Simulation summary

## KInSe2 (space group I-42d), +2% biaxial strain in the (001) plane
PET-OMat-S (machine-learned potential) results
cell volume per atom: 35 Å³/atom
experimental value: unstrained KInSe2 (C2/c): volume 31.17 Å³/atom (diffraction)

## TaCl2I2 (space group Immm)
r2SCAN+D3(BJ) results
cell volume per atom: 30 Å³/atom

## SrBaRu2O6 (space group I-42m)
SevenNet-l3i5 (machine-learned potential) results
cell volume per atom: 13 Å³/atom

## TaWCrC (space group P3m1)
PBE results
cell volume per atom: 13 Å³/atom

## coloradoite (HgTe), uniaxial strain ∥ [001]: +1.6%
revPBE+D3(BJ) results
cell volume per atom: 35 Å³/atom
experimental value: unstrained HgTe (F-43m): volume 33.85 Å³/atom (diffraction)

## CuAlO2 (space group I-42d), +2.4% biaxial strain in the (001) plane
SevenNet-0 (machine-learned potential) results
cell volume per atom: 12 Å³/atom
experimental value: unstrained CuAlO2 (R-3m): volume 10.04 Å³/atom (diffraction)

## Fe3GeC2 (space group P63/mmc)
PBE results
cell volume per atom: 10 Å³/atom

## Na2ZnSi2O6 (space group Fdd2), +1.5% uniaxial strain along [010]
PBE results
cell volume per atom: 13 Å³/atom
experimental value: unstrained Na2ZnSi2O6 (Fdd2): volume 12.87 Å³/atom (diffraction)

## GaAlWO6 (space group P-421m), +0.5% (001) biaxial strain
SevenNet-0+D3(BJ) (machine-learned potential) results
cell volume per atom: 10 Å³/atom

## chalcopyrite-type ZnGeP2
PET-MAD-S 1.6 (machine-learned potential) results
cell volume per atom: 20 Å³/atom
experimental value: volume 20.05 Å³/atom (diffraction)

## Sr2TiSnO6 (space group Fm-3m), +2% (001) biaxial strain
PBEsol results
cell volume per atom: 13 Å³/atom

## CsCl-type NiTi
MACE-MPA-0 (machine-learned potential) results
cell volume per atom: 14 Å³/atom
experimental value: NiTi (P21/m): volume 13.69 Å³/atom (diffraction)

## SnSiC2 (space group P3m1)
PET-MAD-S 1.6 (machine-learned potential) results
cell volume per atom: 13 Å³/atom

## HfZrN (space group Cmmm), -0.8% (100) biaxial strain
MACE-MPA-0 (machine-learned potential) results
cell volume per atom: 16 Å³/atom

## Eu2MnGe2O7 (space group P-421m)
PBE+U results
cell volume per atom: 16 Å³/atom

## Hf2TiMoN4 (space group P4mm), at 3 GPa
PET-OMAD-S (machine-learned potential) results
cell volume per atom: 10 Å³/atom